AlCa₂NaS₄ [No. 121] / DFT-LDA (remark: doubtful: it includes the strain energy of another functional's geometry) / formation energy: -1.64 eV per atom
AlRu₃Ti₂ [No. 123] / GGA-PBEsol / volume: 13.8 Å³ per atom
InCoSc₂ [No. 123] / GGA-PBEsol / lowest optical phonon at the zone centre (negative if imaginary): 104.0 cm⁻¹
Zn₂Pb₂S₃Se [No. 166] / GGA-PBEsol / formation energy: -0.47 eV per atom
Mo₄WTa [No. 65], -1% biaxial strain in the (010) plane / HSE06 hybrid DFT / lowest optical phonon at the zone centre (negative if imaginary): 145.2 cm⁻¹
LiPd2Ni9 [P-3m1] / r2SCAN meta-GGA / formation energy: 0.03 eV per atom
GaBP₂ [No. 156], +1.5% biaxial strain in the (0001) plane / HSE06 hybrid DFT / volume: 16.2 Å³ per atom
Rb2AuCuSe2 [C2/m], +2% uniaxial strain along [100], other dimensions held / r2SCAN meta-GGA / mean distance to the nearest neighbour: 2.741 Å / shortest distance from Au to its first shell of neighbours: 2.469 Å / longest distance from Au to its first shell of neighbours: 2.631 Å
In₃Ru [No. 136], -1% biaxial strain in the (110) plane / PET-OMAD-S+D3(BJ) (machine-learned potential) / volume: 21.0 Å³ per atom
Al₂NP [No. 156], -0.5% biaxial strain in the (0001) plane / vdW-DF2 / energy relative to the unstrained cell: 0.572 meV/atom / mean in-plane stress, positive in tension: -1.097 GPa
Ni₄MoReTi₆ [No. 139] / SevenNet-l3i5 (machine-learned potential) (remark: doubtful: the cell and its end members may not have kept one structure) / energy of mixing from Ti3MoNi2 and Ti3ReNi2 in the P4/mmm structure: -0.859 meV/atom
SrCa2F6 [P-31m] / vdW-DF-cx / elastic constant C33: 55.77 GPa / elastic constant C44: 32.44 GPa / Poisson's ratio (Hill average): 0.329 / longitudinal speed of sound in a polycrystal: 5.404 km/s / transverse speed of sound in a polycrystal: 2.726 km/s / elastic Debye temperature: 356.9 K
RbTaO3 [R-3] / HSE06 hybrid DFT / density: 6.342 g/cm³ / mean distance to the nearest neighbour: 2.108 Å / lattice constant a: 5.474 Å / lattice constant c: 19.04 Å / mean distance from the Rb site to its 6 nearest neighbours: 2.913 Å
B₂ClBr₅ [No. 6], at 8 GPa / PET-MAD-S 1.6+D3(BJ) (machine-learned potential) / lowest optical phonon at the zone centre (negative if imaginary): 67.64 cm⁻¹
CuBa₂O₃ [No. 71], +1% uniaxial strain along [001], other dimensions held / PBEsol+DMFT / largest lasting moment of a d shell in the paramagnet: 0.055 μB / largest instantaneous moment of a d shell: 0.688 μB / mass enhancement of the quasiparticles: 1.202
Sn₂Ge₃S₂Te₃ [No. 8], -0.5% uniaxial strain along [100] / GGA-PBEsol / energy relative to the unstrained cell: 0.089 meV/atom / uniaxial stress, positive in tension: -0.225 GPa
ZrTi5C6 [P-3m1] / PBEsol+SOC / calculated band gap: 0.00 eV
beta-Sn [I41/amd] / PET-OMat-S (machine-learned potential) / volume: 28.5 Å³ per atom [measured: volume 27.05 Å³/atom (diffraction)]
ZnHg₂Mg₃S₆ [No. 156] / r2SCAN meta-GGA (remark: without LO-TO splitting) / highest zone-center phonon frequency: 406 cm⁻¹
Ge7S5SeTe [R3m] / PBE0 (remark: doubtful: it relaxed to a cell whose proportions differ from the given one's by over 8%) / calculated band gap: 1.01 eV
AuAg₂MgBa [No. 44] / HISS / calculated band gap: 0.00 eV
Mg2BeTe3 [Cc] / r2SCAN-L / formation energy: -0.79 eV per atom
GaInS₂Se [No. 36], -1.5% uniaxial strain along [010] / SevenNet-0+D3(BJ) (machine-learned potential) / lowest optical phonon at the zone centre (negative if imaginary): 29.79 cm⁻¹
CaCdCu [P4/nmm] / r2SCAN meta-GGA / resistivity from phonons at 300 K (in the basal plane): 8.670 μΩ cm / resistivity from phonons at 300 K (along c): 24.24 μΩ cm / electron-phonon coupling constant λ: 0.304 / electrons' mean free path at 300 K: 11.70 nm
HfTiSn2C4 [P3m1] / r2SCAN meta-GGA / formation energy: 0.18 eV per atom
B₂PN [No. 115] / HSE06 hybrid DFT / calculated smallest direct gap: 1.310 eV / shear modulus (Hill average): 231.6 GPa / Young's modulus (Hill average): 526.4 GPa / elastic constant C11: 546.5 GPa / elastic constant C12: 37.71 GPa / elastic constant C13: 117.9 GPa
TaGe₂ [No. 180] / PET-OMat-S (machine-learned potential) / formation energy: -0.23 eV per atom
Al₃InMg₂O₈ [No. 166] / GGA-PBEsol / static dielectric constant: 9.2
InAlGa₄Ni₆ [No. 139] / BLYP (remark: doubtful: it includes the strain energy of another functional's geometry) / formation energy: -0.17 eV per atom
SnZn₂GeAs₄ [No. 82] / HSE06 hybrid DFT / mean electron effective mass: 0.05 electron masses
AlSe₂ [No. 2] / PET-OMat-S+D3(BJ) (machine-learned potential) / volume: 24.9 Å³ per atom
AuNbTi [No. 129], at 4 GPa / HSE06 hybrid DFT (remark: without LO-TO splitting) / highest zone-center phonon frequency: 268 cm⁻¹